DFT results

## B₃Ru₇ (#186)
r2SCAN results
atomic volume: 11 Å3/atom
measured: volume 11.37 Å³/atom (diffraction)

## 1T-tin diselenide, F_{Se}, optimal growth conditions for forming the defect
r2SCAN+rVV10 with HSE06 band edges results
formation energy in the +1 charge state with the Fermi level at the valence band maximum: -0.37 eV
formation energy in the 0 charge state with the Fermi level at the valence band maximum: 0.91 eV

## TaNb2Ir (P42/mmc), (101) surface, ending in TaNb over 2 Ir
r2SCAN results
WF: 3.8 eV

## B₂H₁₀LiN₂Na (#2), O_{N}, 2i site, fractional coordinates 0.49, 0.22, 0.12, in equilibrium with the competing phases the host would decompose into
r2SCAN with HSE06 band edges results
formation energy with the Fermi level at midgap: 2.52 eV

## β-GeTa₃(110), Ta-terminated, with Ta and TaGe beneath
r2SCAN results
WF: 3.7 eV

## FeO₄SnZn(101) (#74), terminated by a half layer of Fe, with Zn beneath
r2SCAN results
specific surface energy: 1.1 J m-2

## AgAl₂CuO₄ (#187), Va_{Cu}
r2SCAN with HSE06 band edges results
acceptor ionization energy (0/1-): 0.09 eV
(0/1-) thermodynamic transition level below the conduction band edge: 2.25 eV

## SrLuCuS3 (Cmcm), Zr on Lu's site
HSE06 results
remark: further charges may be stable
(1+/0) thermodynamic transition level above the valence band edge: 1.76 eV
donor ionization energy (1+/0): 0.51 eV

## Br₈IrKTl₂ (#10)
r2SCAN+rVV10 results
enthalpy of formation: -0.8 eV atom⁻¹

## tetragonal β-bismuth oxide(110), O-terminated, with Bi beneath
r2SCAN results
specific surface energy: 0.3 J m-2

## As₄BaMg₅ (#164), Hᵢ
HSE06 results
(1+/1-) thermodynamic transition level above the valence band edge: 0.58 eV
(1+/1-) thermodynamic transition level below the conduction band edge: 0.80 eV

## Cr₂.₅W₂.₅Si₃ (#140), randomly substituted solid solution
r2SCAN results
enthalpy of formation: -0.2 eV atom⁻¹

## Cs₂O₉P₂U (#59), Ba_{Cs}, Wyckoff site 4e at 0.25, 0.07, 0.48, growth conditions giving the lowest defect formation energy
r2SCAN with HSE06 band edges results
remark: further charges may be stable
formation energy in the +1 charge state with the Fermi level at the valence band maximum: -2.47 eV
formation energy in the 0 charge state with the Fermi level at the valence band maximum: 0.46 eV

## baddeleyite-type hafnium oxide, Va_{Hf}-Liᵢ complex
HSE06 results
remark: the atom fills the vacancy; v_Hf(-4) may not be converged; some electrons of Li_i(-1) may be the host's own
binding energy of the complex (Fermi level at the conduction band minimum, > 0 is attractive): 3.37 eV

## IrNiO₄(110) (#65), terminated by a half layer of Ni, with O beneath
r2SCAN results
μ_loc (topmost Ni atoms): 1.19 μ_B

## 2H-BaMnO3 (P63/mmc), (10-10) surface, ending in Ba over O, from the bulk band edges
r2SCAN+U results
ionization energy: 4.5 eV

## GeMgPt₅(100) (#123), terminated by a half layer of MgPt₂, with Pt₃Ge beneath
r2SCAN results
WF: 4.8 eV

## perovskite YGaO3 (Pnma), (001) surface, ending in O over 2 O and Y
r2SCAN results
out-of-plane displacement of outer oxygen atoms (positive away from the slab centre): -1.41 Å

## ZrO2 (P42/nmc), Nb on Zr's site
HSE06 results
zero-phonon line (ZPL) for hole capture at q = 0: 3.89 eV
reorganisation energy λ for hole capture by a centre of charge 0: 1.03 eV
mean phonon energy ħω for hole capture at q = 0: 71 meV
lower limit on the Huang–Rhys factor for hole capture by a center of charge 0: 14.6
crossing-point barrier for nonradiative multiphonon hole capture by the center in charge state 0: 1.97 eV
peak emission energy E_em for hole capture at charge 0 (if radiative): 2.85 eV

## As₂Ba₂Mg(130) (#36), Ba-terminated, with Mg beneath
r2SCAN+rVV10 results
half the trace of the surface stress tensor (tensile positive): 0.5 N/m

## zinc indium sulfide (ZnIn₂S₄) (#160)
r2SCAN+rVV10 results
atomic volume: 23 Å3/atom
measured: volume 22.90 Å³/atom (diffraction)

## calcium tartrate (C₄H₄CaO₆) (#15), Va_{O}, Wyckoff position 8f (0.1, 0.46, 0.8)
r2SCAN+rVV10 with HSE06 band edges results
(2+/0) thermodynamic transition level above the valence band edge: 1.11 eV
(2+/0) thermodynamic transition level below the conduction band edge: 5.20 eV

## LuV₀.₇₅Cr₀.₂₅O₃ (#62), randomly substituted solid solution
r2SCAN+U results
enthalpy of formation: -3.2 eV atom⁻¹

## barium selenate (BaSeO₄) (#62), (100) face, O-terminated, with Ba beneath, from the bulk band edges
r2SCAN results
ionization energy: 6.2 eV

## Sr5Mn5O13 (P4/m), neutral Mn vacancy, site 4k at 0.1 0.69 0.5, Mn-rich
r2SCAN+U results
net moment change: 3 μ_B

## IrSSb (#61), O_{S}, optimal growth conditions for forming the defect
r2SCAN with HSE06 band edges results
remark: further charges may be stable
formation energy with the Fermi level at midgap: 1.13 eV

## B₃CrV(131) (#63), B-terminated, with CrB₂ beneath
r2SCAN results
half the trace of the surface stress tensor (tensile positive): 4.1 N/m

## AgCuAl2Te4 (I-4), (110) surface, ending in AgAlTe2 over CuAlTe, from the bulk band edges
r2SCAN+rVV10 results
ionization energy: 5.2 eV

## As₂Mg₂Sr (#164), Mgᵢ, optimal growth conditions for forming the defect
r2SCAN+rVV10 with HSE06 band edges results
remark: further charges may be stable
formation energy in the +2 charge state with the Fermi level at the valence band maximum: -1.01 eV
formation energy in the +1 charge state with the Fermi level at the valence band maximum: 0.38 eV
formation energy in the 0 charge state with the Fermi level at the valence band maximum: 2.05 eV

## Ba₂LiN₄Re (#11), Va_{Li}
HSE06 results
remark: further charges may be stable
acceptor ionization energy (0/1-): 0.54 eV
(0/1-) thermodynamic transition level below the conduction band edge: 2.28 eV

## F₃InMn(100) (#2), In-terminated, with F beneath, from the bulk band edges
HSE06 results
ionization energy: 5.0 eV

## zinc-blende aluminum arsenide (#216), Br hopping between interstitial positions, singly negative
HSE06 results
3D migration barrier: 0.74 eV